Simulation summary

DFT-PBEsol run on WS2, neutral sulfur-site vacancy in a sheet, calculated in a cell of 36 atoms finished: thickness between the outermost atoms = 3.253 Å, average outward displacement of the defect's nearest neighbors = -0.022 Å, maximum host-atom displacement Δr_max = 0.092 Å
DFT-PBEsol run on monoclinic Hg3ZnSe2Te2 (space group Pm, No. 6) finished: unit cell dimension a = 7.614 Å, lattice parameter b = 4.380 Å, lattice parameter c = 7.648 Å, calculated density = 7.466 g/cm^3, average distance from each atom to its closest neighbor = 2.628 Å, β (conventional cell) = 109.6 °
GFN1-xTB (tight binding) run on hexagonal NbMoS2Se2 (space group P-6m2, No. 187), bismuth-for-molybdenum substitution, 1 in every 4 substituted (remark: doubtful: it relaxed to a cell whose proportions differ from the given one's by over 8%) finished: density of states within about 0.4 eV of the Fermi energy = 0.748 states/eV per atom
AM05 run on fluorite-type PtSn2 (111) surface (space group Fm-3m, No. 225), 11.2 Å thick film (remark: doubtful: it includes the strain energy of another functional's geometry) finished: γ_surf = 0.6 J/m2
DFT-r2SCAN run on monoclinic SnPb2Mg3Se6 (010) surface (space group C2/m, No. 12), 6.2 Å thick film finished: γ_surf = 0.6 J/m2
DFT (LDA) run on 1T-SnSe2 finished: calculated E_gap = 0.2 eV; vs measured: band gap = 1.21 eV (1T layered hexagonal (trigonal), 77.6 K, scanning tunneling spectroscopy)
DFT-PBE run on cubic Na6O2BrCl (space group Fm-3m, No. 225), neutral bromine-site vacancy, 40-atom supercell, elemental reference states (remark: doubtful: it includes the strain energy of another functional's geometry) finished: defect formation enthalpy ΔHf = 4.3 eV
DFT-PBE run on rhombohedral In2PAs (space group R3m, No. 160) finished: volume = 28 Å3/atom